DFT results

B3LYP gives delafossite CuGaO2 (space group R-3m) (+1.12% shear strain between [1-100] and [0001]) a computed E$_g$^dir of 4.098 eV. Measurements on unstrained CuGaO2 (Pna21) find a band gap of 1.47 eV (powder, diffuse reflectance absorption edge). HSE06 hybrid DFT gives Al$_2$YInN$_4$ (space group P3m1) (-1.5% (0001) biaxial strain) a computed E$_g$^dir of 2.418 eV.